Calculated properties

crystal & symmetry & case & functional & calculated band gap [eV] & measured \\
\hline
cubic Hf3N4 & I-43d & -1.5% uniaxial strain along [110] & LC-ωPBE & 6.73 & unstrained Hf3N4 (I-43d): band gap = 2.05 eV (soft X-ray absorption and emission spectroscopy) \\